Task: estimate the rVV10 result for trigonal ordered WSe₁.₅Te₀.₅ (space group P3m1) (under biaxial strain of +3% in the (0001) plane).
Answer: volume 23.6 A^3/atom

Task: estimate the MACE-MPA-0 (machine-learned potential) result for orthorhombic Ni₂AgSn (space group Cmcm) (remark: without LO-TO splitting).
Answer: highest Γ-point phonon frequency 204 cm-1

Task: estimate the LDA result for tetragonal ordered Fe₃Sn₀.₅Ge₀.₅ (space group P4/mmm) (in the Fe₆AlGe lattice).
Answer: magnetization M 1.36 μ_B/atom

Q: What does HSE06+BSE give for rhombohedral BaAlGaB₂O₇ (space group R3) (+2.4% [112̄0] uniaxial strain)?
A: The binding energy of the first direct exciton is 1.308 eV, the first bright exciton energy EX is 4.779 eV and the refractive index at 589 nm including excitonic effects is 1.674.

Q: What does r2SCAN+rVV10 give for tetragonal Ni₄Zn₃Al (space group I4/mmm) (at a pressure of 7.5 GPa)?
A: The volume is 11.1 A^3/atom.

Q: What does rVV10 give for monoclinic Sc₃BiSeTe₅ (space group Cm) (remark: doubtful)?
A: The orientationally averaged effective hole mass (harmonic average) is 0.631 mₑ.

Task: estimate the r2SCAN result for tetragonal CoAl₂ (space group I4/mmm).
Answer: stiffness matrix element C13 122.1 GPa, stiffness matrix element C33 222.9 GPa, stiffness matrix element C44 159.1 GPa and Poisson's ratio νH in the Hill approximation 0.298

Q: What does HSE06 give for zincblende boron nitride (+3% shear deformation between [110] and [001])?
A: The theoretical smallest valence-to-conduction band gap at the same k-point is 9.949 eV.
In the lab, BN (hexagonal (layered), P63/mmc) shows a smallest direct gap of 6.42 eV (film, 300 K, photocurrent excitation spectroscopy).

Task: estimate the HSE06 result for orthorhombic Ta₄Pt (space group Fmmm) (remark: without LO-TO splitting).
Answer: highest Γ-point phonon frequency 175 cm-1

Q: What does r2SCAN give for monoclinic PdAg₅ (space group P2/m)?
A: The volume is 16.8 A^3/atom.

Task: estimate the LDA result for CsIF (space group I4/mmm) (remark: doubtful: it includes the strain energy of another functional's geometry).
Answer: formation energy -2.07 eV atom⁻¹

Task: estimate the PET-OMAD-S (machine-learned potential) result for orthorhombic Cd₂ZnS₂Te (space group Imm2).
Answer: bulk modulus B 56 GPa

Q: What does B3LYP+SOC give for HgZn3Se4 (space group P-43m)?
A: The lowest Γ-point phonon frequency excluding acoustic modes (imaginary reported as negative) is 43.16 cm-1.

Task: estimate the vdW-DF-C09 result for rhombohedral ordered Ge₀.₂₅Si₀.₇₅ (space group R3̄) (ε_biax = +1% in the (0001) plane, all other strains zero).
Answer: DOS near EF (about ±0.2 eV) 0.102 states/eV per atom

Task: estimate the PBEsol result for tetragonal La₂MnO₄ (space group I4/mmm) (remark: not the ground state).
Answer: volume 14.2 A^3/atom

Q: What does PBEsol give for cubic Ti₃AlC (space group Pm3̄m) (+2.25% [110] uniaxial strain) (remark: without LO-TO splitting)?
A: The highest Γ-point phonon frequency is 715 cm-1.